Q: What does r2SCAN+rVV10 give for a neutral H interstitial in MnFeBr4 (space group R-3m) (24-atom cell) (remark: doubtful: the cell, or its vacuum, may be too small for this result)?
A: The largest shift of a host atom is 0.701 Å.

Q: What does r²SCAN give for Sc_Al (site 2 of 2) in D022 Al3Nb (1 in 27)?
A: The substitution energy is 1.21 eV.

Task: estimate the HSE result for a (100)-oriented surface of RuMnCaGe2 (space group I-4m2) (8.0 Å film).
Answer: calculated band gap 0.00 eV

Task: estimate the AM05 result for a (100)-oriented surface of Cs2GeCl4Br2 (space group I4/mmm) (11.1 Å film).
Answer: electron affinity 4.79 eV

Task: estimate the HSE result for a (110)-oriented surface of Al5CuPtCo (space group P4mm) (6.0 Å film).
Answer: net magnetic moment 0.16 μB per atom

Q: What does HSE give for CuYBaSe3 (space group P21/m)?
A: The calculated band gap is 1.57 eV.

Task: estimate the HSE06@PBE result for a 2D sheet of B2NAs (space group C2) (1 layer).
Answer: calculated band gap 2.15 eV

Q: What does LDA give for Si_Ga (site 2 of 2) in ordered Ga0.6Al0.4As (space group I-4m2) (1 in 9)?
A: The calculated widest gap near the Fermi level is 0.809 eV and the calculated gap between filled and empty levels is 0.000 eV.
As measured, Ga0.6Al0.4As (alloy, F-43m) has a band gap of 1.92 eV (film, 296 K, band-edge photoluminescence peak energy, composition by AES).

Task: estimate the HSE result for ordered Sn0.25Ge0.75Se0.125Te0.875 (space group P1).
Answer: calculated widest gap near the Fermi level 0.628 eV and calculated gap between filled and empty levels 0.628 eV

Q: What does PBEsol+SOC give for Mn2LuGe2 (space group I4/mmm)?
A: The density of states within about 0.2 eV of the Fermi level is 0.553 states/eV per atom, the largest spin moment on one atom is 1.984 μB and the largest orbital moment on one atom, in size is 0.028 μB.
Measurements on Mn2LuGe2 (I4/mmm) find an ordered moment of 2.32 μB (polycrystal, for Mn, 2 K, neutron powder diffraction).

Task: estimate the LDA (VWN)+SOC result for In_Mg (next to 8 Mg) in ScYMg14 (space group P4/mmm) (7.14% In).
Answer: density of states within about 0.4 eV of the Fermi level 0.521 states/eV per atom

Q: What does HSE give for a neutral In vacancy in WPt9In2 (space group P4/mmm) (24-atom cell)?
A: The density of states within about 0.4 eV of the Fermi level is 0.475 states/eV per atom.

Q: What does r²SCAN give for neutral V_Sc (site 2 of 2) in Sc8GeAs5 (space group I-4) (28-atom cell)?
A: The mean outward shift of the defect site's first shell of neighbours is -0.029 Å and the largest shift of a host atom is 0.277 Å.

Q: What does LDA give for PtIrCa2N2 (space group Pmmm)?
A: The density of states within about 0.4 eV of the Fermi level is 0.330 states/eV per atom.

Q: What does AM05 give for a (10-10)-oriented surface of AgK2Rb3Sb2 (space group R-3m) (8.7 Å film) (remark: doubtful: it includes the strain energy of another functional's geometry)?
A: The surface energy is 0.42 J/m².

Q: What does r²SCAN give for Pd3Si4 (space group C2/m)?
A: The reflectance at 589 nm is 51.63 %, the refractive index at 589 nm is 3.216, the extinction coefficient at 589 nm is 2.970 and the extinction coefficient at 193 nm is 2.102.

Q: What does GGA-PBEsol give for SnAuBa (space group P-6m2)?
A: The elastic constant C13 is 36.89 GPa, the elastic constant C33 is 31.98 GPa, the elastic constant C44 is 24.78 GPa, the Poisson's ratio (Hill average) is 0.301, the longitudinal speed of sound in a polycrystal is 2.810 km/s and the transverse speed of sound in a polycrystal is 1.498 km/s.

Q: What does r2SCAN+rVV10 give for TiCr2Te2S4 (space group Cm) (remark: doubtful: it includes the strain energy of another functional's geometry)?
A: The energy of mixing from TiCr2Te6 and TiCr2S6 in the C2/m structure is -19.01 meV/atom.

Task: estimate the HSE result for the (100) surface of YCo2Si2 (space group I4/mmm) (11.5 Å film).
Answer: work function 4.20 eV

Q: What does r²SCAN give for Au4PdY (space group R3m)?
A: The formation energy is -0.57 eV per atom.

Task: estimate the HSE result for a (11-20)-oriented surface of VMnRbCl6 (space group P312) (9.5 Å film).
Answer: net magnetic moment 0.78 μB per atom

Q: What does PET-OMat-S (machine-learned potential) give for HfZrCoSi2 (space group C2/m) (remark: without LO-TO splitting)?
A: The highest zone-center phonon frequency is 414 cm⁻¹.

Q: What does GGA-PBEsol give for VNbSi (space group Pnma)?
A: The density of states within about 0.4 eV of the Fermi level is 0.469 states/eV per atom.

Task: estimate the r²SCAN result for neutral V_N (next to 6 In) in ordered Sc0.5In0.5N (space group Pmmm) (24-atom cell).
Answer: mean outward shift of the defect site's first shell of neighbours 0.010 Å and largest shift of a host atom 0.035 Å